Computed values

- titanium(IV) oxide-B: r2SCAN (remark: doubtful: it includes the strain energy of another functional's geometry) energy of formation -3.36 eV per atom [expt.: TiO2 (P42/mnm): formation enthalpy = -943.9 kJ/mol (298 K, CODATA review of thermochemical data)]
- SnSSe (space group P3m1, No. 156): LDA energy of formation -0.46 eV per atom